{"formula": "KAgPdF6", "sg": "F-43m", "xc": "hybrid DFT (HSE06)", "calculated smallest direct band-gap energy E_g,dir [eV]": 3.77}
{"formula": "MoGaB (molybdenum gallium boride)", "sg": "Cmmm", "xc": "DFT (r2SCAN)", "modulus of rigidity [GPa]": 99, "Young's modulus (Y) [GPa]": 249}
{"formula": "CuCo4O5", "sg": "P-1", "xc": "r2SCAN+U", "theoretical density [g/cm^3]": 6.45, "ΔE vs. competing phases [meV per atom]": 39}
{"formula": "LiBaInP2", "sg": "C2/c", "xc": "DFT (PBE)", "net magnetic moment μ [Bohr magnetons per atom]": 0.00}
{"formula": "GeO2 (germanium oxide)", "sg": "I-43m", "experiment": "GeO2 (phase not stated): density 4.28 g/cm³, cohesive energy 340.9 kcal/mol, or 4.928 eV per atom (atomization energy per formula unit)", "xc": "DFT (r2SCAN)", "theoretical density [g/cm^3]": 2.89, "ΔE vs. competing phases [meV per atom]": 96, "cohesive energy (E_coh) [eV atom⁻¹]": 4.91}
{"formula": "BeGaBS4", "sg": "I-4", "xc": "DD-r2SCANH with spin-orbit coupling", "calculated electronic band gap [eV]": 3.60}
{"formula": "Cs2CoVCl6 (cesium cobalt vanadium chloride)", "sg": "P-3m1", "xc": "r2SCAN+U+rVV10", "largest atom-resolved magnetic moment [μ_B]": 2.60, "saturation magnetization [T]": 0.00, "magnetic energy difference ΔE = E_other − E_FM (lowest-energy other order) [meV per magnetic atom]": -56}
{"formula": "Ca1 I1 O2 Sb1", "sg": "Cmcm", "xc": "r2SCANh", "net magnetic moment μ [Bohr magnetons per atom]": 0.00}
{"formula": "KCu2AuF8 (potassium copper gold fluoride)", "sg": "C2/m", "xc": "DFT (r2SCAN)", "E_form [eV atom⁻¹]": -1.85}
{"formula": "La-Cd-Al compound La2CdAl3", "sg": "R-3m", "xc": "PBEsol, Reuss's bound at 300 K", "PBEsol Reuss bulk modulus K_R at 300 K [GPa]": 65.1}
{"formula": "Ba1 La1 N1 O1", "sg": "P2_1/c", "xc": "DFT (PBE)", "net magnetic moment μ [Bohr magnetons per atom]": 0.00}
{"formula": "CsCoFeO4 (cesium cobalt iron oxide)", "sg": "P222_1", "xc": "r2SCAN+U", "net magnetic moment μ [Bohr magnetons per atom]": 0.00}
{"formula": "NiMnF6 (nickel manganese fluoride)", "sg": "P-31c", "xc": "r2SCAN+U", "theoretical density [g/cm^3]": 4.28, "ΔE vs. competing phases [meV per atom]": 8}
{"formula": "CeCo2Al9", "sg": "P6/mmm", "xc": "DFT (r2SCAN)", "E_form [eV atom⁻¹]": -0.39}
{"formula": "TiOF2 (titanium oxydifluoride)", "sg": "P3_121", "experiment": "TiOF2 (cubic, Pm-3m): band gap 2.97 eV (powder, UV-Vis diffuse reflectance)", "xc": "DFT (r2SCAN)", "calculated electronic band gap [eV]": 3.44}
{"formula": "TlHg2F3 (thallium mercury fluoride)", "sg": "P4/nmm", "xc": "DFT (PBE)", "E_form [eV atom⁻¹]": -1.36}